Simulation summary

compound; space group; case; functional; remark; result; experimental value
LaPdAl; P-6m2; on the lattice of LaPdGa; optB88-vdW; -; "N(E) within ~0.2 eV of EF 0.892 states/eV per atom; mean Fermi speed 4.116 10⁵ m/s"; -
Sc3SeP2; Immm; -; DFT-PBEsol; without LO-TO splitting; highest phonon wavenumber at q = 0 (without LO–TO splitting) 341 cm⁻¹; -
MgZnO2; R-3m; +3.6% shear strain between [0001] and [11-20]; DFT-PBEsol; -; "strain energy per atom 2.682 meV per atom; shear stress σs 2.495 GPa"; -
MgNiGa; I4mm; -; DFT-r2SCAN; without LO-TO splitting; highest phonon wavenumber at q = 0 (without LO–TO splitting) 308 cm⁻¹; -
Mo2Ru4AgAl; R-3m; -; DFT-r2SCAN; -; "cell length a 4.336 Å; cell length c 21.31 Å; ρ 10.50 g/cm3; mean nearest-neighbor separation 2.586 Å; shortest center-to-vertex distance in the Mo coordination polyhedron 2.599 Å; maximum distance from Mo to its first-shell neighbors 3.095 Å"; -
Cu2InGaS4; I-4; -; PET-OMAD-S (machine-learned potential); -; lowest zone-centre optic mode frequency (negative when imaginary) 67.63 cm⁻¹; -
ScLa2Ga3; P4/mmm; -; AM05; -; N(E) within ~0.2 eV of EF 0.583 states/eV per atom; -
MgCd2O3; Immm; -; r2SCAN0; -; calculated bandgap energy 2.81 eV; -
HfRh2Cu; P4/mmm; -; PET-OMat-S (machine-learned potential); -; volume 14.9 Å^3/atom; -
ZrHf2Ru3; P4/mmm; -; DFT-r2SCAN; -; "phonon contribution to the basal-plane electrical resistivity at 300 K 5.990 uOhm cm; phonon contribution to the c-axis resistivity at 300 K 6.532 uOhm cm; electron-phonon coupling strength λ 0.128; mean free path of electrons at 300 K 42.77 nm"; -
white tin (Sn); -; -1.5% uniaxial strain along [110]; DFT-PBEsol; -; volume 26.7 Å^3/atom; unstrained Sn (I41/amd): volume = 27.05 Å³/atom (diffraction)
CsGaTe2; C2/c; -; DFT-HSE06; -; calculated bandgap energy 2.23 eV; -
RaCd2Bi2; P-3m1; -; DFT-HSE06; -; N(E) within ~0.2 eV of EF 0.049 states/eV per atom; -
GeCu2O4; Fddd; +2% biaxial strain in the (110) plane; PBEsol+SOC; -; "largest single-site spin moment (m_max) 0.542 μ_B; largest absolute orbital contribution to an atom's magnetic moment 0.035 μ_B"; GeCu2O4 (I41/amd): ordered moment = 0.89 μB (for Cu, roughly, at 2 K, by neutron diffraction, on a powder)
Nb6Pt3CuNi2; C2/m; at 10 GPa; DFT-r2SCAN; -; volume 14.7 Å^3/atom; -
Sr3W2O9; R-3m; -; DFT (LDA); -; ΔEf -3.15 eV per atom; -
WCu5; P-62m; -; DFT-HSE06; -; ΔEf 0.37 eV per atom; -
TiN; -; -1% biaxial strain in the (111) plane; DFT (LDA); -; "N(E) within ~0.2 eV of EF 0.385 states/eV per atom; mean Fermi speed 7.485 10⁵ m/s; strain energy per atom 3.488 meV per atom; mean in-plane normal stress in the tension-positive convention -6.348 GPa"; -
MgHgSeTe; R3m; -; DFT-PBEsol; without LO-TO splitting; highest phonon wavenumber at q = 0 (without LO–TO splitting) 248 cm⁻¹; -
YNiZnSi2; I-4m2; -; DFT-HSE06; -; "N(E) within ~0.2 eV of EF 0.176 states/eV per atom; G_Hill 80.30 GPa; Young's modulus (Voigt–Reuss–Hill average) 197.8 GPa; C11 209.2 GPa; C12 71.39 GPa; C13 78.50 GPa"; -
Mo2Si3C5; R3m; +2% biaxial strain in the (0001) plane; PET-OMat-S (machine-learned potential); -; volume 11.7 Å^3/atom; -
YC; R-3m; on the lattice of YB; r2SCAN+rVV10; -; "N(E) within ~0.2 eV of EF 0.480 states/eV per atom; mean Fermi speed 4.357 10⁵ m/s"; -
PdSiSO2; Pmma; at 4 GPa; r2SCAN+rVV10; -; volume 11.4 Å^3/atom; -
LaCoAs; I41md; -; AM05+SOC; -; net magnetic moment μ 0.10 μB per atom; -